Computed values

[r²SCAN] wurtzite MgTe (space group No. 186): volume per atom = 34 Å³/atom; vs experimental value: volume = 33.00 Å³/atom (diffraction)
[GGA-PBEsol] LiS₂TlZn (space group No. 119): compression modulus = 41 GPa
[r²SCAN] Hf₃S (space group No. 182): average DOS within approximately ±0.2 eV of the Fermi level = 0.538 states/eV per atom, shear modulus (VRH average) = 45.80 GPa, E_Hill = 123.1 GPa, C11 = 187.8 GPa, C12 = 97.89 GPa, C13 = 109.5 GPa
[SevenNet-l3i5 (machine-learned potential)] Ni₃Ta₂ (space group No. 129), -0.5% (001) biaxial strain: energy difference ΔE with respect to the unstrained lattice = 0.394 meV/atom, average in-plane normal stress (+ tensile, − compressive) = -0.928 GPa
[MN12-SX] Al6Si5 (space group R-3c), +2% uniaxial strain along [0001]: average electron effective mass = 0.26 m_e
[AM05] Cs₂GeSnSrTe₄ (space group No. 8): calculated band gap = 0.8 eV
[HSE] Br₄IK₅ (space group No. 12) (remark: doubtful: it includes the strain energy of another functional's geometry): formation energy = -1.9 eV atom⁻¹
[rev-vdW-DF2] Pt: C44 = 73.94 GPa, Poisson's ratio (Voigt–Reuss–Hill average) = 0.390, polycrystalline longitudinal elastic wave velocity vl = 4.070 km/s, polycrystalline transverse sound velocity = 1.725 km/s, θD^el = 232.8 K; vs experimental value: C44 = 76.5 GPa (single crystal, 300 K), Poisson's ratio = 0.39 (fcc, 293 K), longitudinal speed of sound = 3.96 km/s (polycrystal, 293 K), transverse speed of sound = 1730 m/s (293 K), Debye temperature = 225 K (fcc, 298 K)
[vdW-DF-C09] Co₇Mo (space group No. 187): calculated band gap = 0.0 eV
[HSE] O₈P₂Zn₃ (space group No. 2): unit cell dimension a = 4.956 Å, lattice constant b = 5.182 Å, c = 6.561 Å, crystallographic density Dx = 4.316 g/cm^3, mean nearest-neighbour distance = 1.633 Å, minimum distance from P to its nearest neighbors = 1.519 Å; vs experimental value: O8P2Zn3 (phase not stated): density = 3.83 g/cm³
[r²SCAN] C₁₆H₁₀ZnN₄O₂ (space group No. 2), P = 4 GPa: calculated smallest valence-to-conduction band gap at the same k-point = 2.523 eV
[mBEEF] CrPt (space group No. 123), -1% [001] uniaxial strain: volume per atom = 14 Å³/atom
[r2SCAN+D3(BJ)] NbS₂ (space group No. 194): unit cell dimension a = 3.351 Å, c = 23.58 Å, crystallographic density Dx = 4.548 g/cm^3, mean nearest-neighbour distance = 2.472 Å, minimum distance from S to its nearest neighbors = 2.468 Å, first-shell S bond distance (max.) = 2.475 Å; vs experimental value: NbS2 (R3m): density = 4.54 g/cm³
[MACE-MPA-0 (machine-learned potential)] MoN₃VZr (space group No. 107): frequency of the lowest Γ-point optical mode (negative values denote imaginary frequencies) = 80.47 cm^-1
[GGA-PBEsol] Au₃CuIn₂Sn₃ (space group No. 156) (remark: doubtful): average DOS within approximately ±0.2 eV of the Fermi level = 0.299 states/eV per atom
[PET-OMat-S (machine-learned potential)] CPV₃ (space group No. 63), +1% (001) biaxial strain: energy difference ΔE with respect to the unstrained lattice = 2.627 meV/atom, average in-plane normal stress (+ tensile, − compressive) = 3.630 GPa
[HSEsol] Cr₂Si₃Y₂ (space group No. 12): average DOS within approximately ±0.2 eV of the Fermi level = 0.445 states/eV per atom
[mTASK] FeSi₂ (space group No. 64), -2% (010) biaxial strain: hole effective mass (harmonic mean over directions) = 0.289 m_e; vs experimental value: unstrained FeSi2 (Cmce): hole mass = 0.9 m_e (multi-band fit to Udono's measured conductivity)
[GGA-PBEsol] MoRh (space group No. 123), -2.4% (001) biaxial strain: calculated band gap = 0.0 eV; vs experimental value: unstrained MoRh (phase not stated): band gap = 0 eV (a metal, no gap)
[GGA-PBEsol] Ag₃Ba₂Sn₄Zn (space group No. 115): formation energy = -0.4 eV atom⁻¹
[GGA-PBEsol] AgAlTe2 (space group I-42d), +3% biaxial strain in the (100) plane: volume per atom = 30 Å³/atom; vs experimental value: unstrained AgAlTe2 (I-42d): volume = 29.31 Å³/atom (diffraction)
[HSE12] HfNiAgAl (space group F-43m): compression modulus = 129 GPa
[HLE17] cubic perovskite FeO₃Sr (space group No. 221), +1% (001) biaxial strain: average DOS within approximately ±0.2 eV of the Fermi level = 0.218 states/eV per atom, near-EF spin polarization = 2.48 %, highest spin magnetic moment among all atomic sites = 3.442 μB; vs experimental value: unstrained FeO3Sr (perovskite, Pm-3m): ordered moment = 2.7 μB (for Fe, 77 K, helical spin structure)
[SevenNet-0 (machine-learned potential)] Ir₃La₂PdSi₄ (space group No. 115): C44 = 32.62 GPa, Poisson's ratio (Voigt–Reuss–Hill average) = 0.409, polycrystalline longitudinal elastic wave velocity vl = 4.320 km/s, polycrystalline transverse sound velocity = 1.693 km/s, θD^el = 217.6 K